Computed values

Fe$_5$Pt$_3$PdNi (space group P4mm) by EAM (force field) => softest optical mode frequency at q = 0 (negative if unstable) 44.96 cm^-1
Hf3Ti2C5 (space group Immm), neutral C vacancy (site 3 of 3), 30-atom cell by r2SCAN meta-GGA => near-Fermi-level density of states (DOS, window half-width ≈ 0.4 eV) 0.167 states/eV per atom
NaLiRaSnSe$_4$ (space group I$\bar{4}$) by GGA-PBEsol => polycrystalline longitudinal sound velocity 3.183 km/s, v$_t$ (polycrystal) 1.716 km/s, elastic Debye temperature θ$_D$ 186.8 K
In$_2$GaAl$_3$As$_6$ (space group P1), Ge substitutional on Ga (GeGa), 1 in 4 by HSE06 hybrid DFT (remark: doubtful) => substitutional energy 1.82 eV
Sc3NiZn2 (space group Cmmm), (010) surface, 13.7 Å film by GGA-PBEsol => E$_{vac}$ − E$_F$ 3.96 eV
PdAu$_2$Cu$_2$Zn$_2$, (001) thin film, about 12 Å thick (on the ordered crystal's own axes), with Cd for the outermost Au by HSE06 hybrid DFT => theoretical energy band gap 0.00 eV
TiNbZn$_4$ (space group F$\bar{4}$3m), neutral Ti on the Nb site (TiNb), 24-atom cell, from the pure elements by PET-MAD-S 1.6 (machine-learned potential) => defect formation energy -0.04 eV
Zr$_3$S$_2$Se$_4$ (space group C2/m), 2D slab, 2 layers by DFT-LDA => IP 5.95 eV
Ba$_6$SeS$_4$ (space group C2/m) by HSE06 hybrid DFT (remark: doubtful: it includes the strain energy of another functional's geometry) => formation energy referenced to the C2/m phases of Ba$_6$S$_5$ and Ba$_6$Se$_5$ 2.959 meV atom⁻¹
Ca$_2$Pb (space group Pnma), (100) surface, 11.0 Å film by vdW-DF2 => electron affinity χ 2.94 eV
Cr$_2$AlC (space group R3m), Ti substitutional on Cr (TiCr) (site 2 of 2), 1 in 14 by vdW-DF-cx (remark: doubtful: it includes the strain energy of another functional's geometry) => substitutional energy -1.10 eV
Na$_2$CdSiSe$_4$ (space group I$\bar{4}$2m) by DFT-LDA (remark: doubtful: it includes the strain energy of another functional's geometry) => E$_{form}$ -0.74 eV/atom
YbZnSn, (11$\bar{2}$0) thin film, about 9 Å thick, with Pb for the outermost Sn by r2SCAN meta-GGA => near-Fermi-level density of states (DOS, window half-width ≈ 0.2 eV) 2.284 states/eV per atom
NaSe (space group P6$_3$/mmc) by GW (G₀W₀@r2SCAN) => theoretical smallest direct gap 2.147 eV
CaNi$_2$Ga$_2$ (space group I4/mmm) by GGA-PBEsol => softest optical mode frequency at q = 0 (negative if unstable) 118.1 cm^-1
TiRh$_2$Sn (space group I4/mmm) by r2SCAN meta-GGA => near-Fermi-level density of states (DOS, window half-width ≈ 0.4 eV) 0.538 states/eV per atom
IrRh2In4, (10-11) film, about 8 Å thick (on the ordered crystal's own axes) by r2SCAN meta-GGA => near-Fermi-level density of states (DOS, window half-width ≈ 0.2 eV) 0.615 states/eV per atom
La$_4$PdNi (space group P4/mcc) by GGA-PBEsol => E$_{form}$ -0.31 eV/atom
Na2PdH4 (space group I4/mmm), neutral Na vacancy, 28-atom cell by HSE06 hybrid DFT => theoretical largest eigenvalue gap in the neighborhood of the Fermi level 3.105 eV, theoretical energy gap between occupied and unoccupied states 0.000 eV, total spin magnetic moment of the cell 1 μB, maximum atom-resolved spin moment 0.195 μB
Sc$_2$CoSiGe (space group C2/m), (010) surface, 5.9 Å film by GAM => near-Fermi-level density of states (DOS, window half-width ≈ 0.2 eV) 0.926 states/eV per atom
NiAs-type MgTe (space group P6$_3$/mmc), Sr substitutional on Mg (SrMg), 1 in 24 by vdW-DF2 => substitutional energy -1.49 eV
TiHf$_2$C$_2$N (space group P3m1), neutral C on the N site (CN), 24-atom cell by r2SCAN+SOC => near-Fermi-level density of states (DOS, window half-width ≈ 0.4 eV) 0.192 states/eV per atom
FeCoSi (space group Pnma) by GGA-PBEsol => a 4.801 Å, lattice parameter b 3.718 Å, c lattice constant 7.040 Å; vs experimental value: a = 4.942, b = 3.776, c = 7.172 Å (powder, Guinier X-ray diffraction, on the paper's own axes)
AuIn$_8$Bi$_2$ (space group C2/m), (001) surface, 14.5 Å film by GGA-PBEsol => specific surface energy 0.36 J m⁻²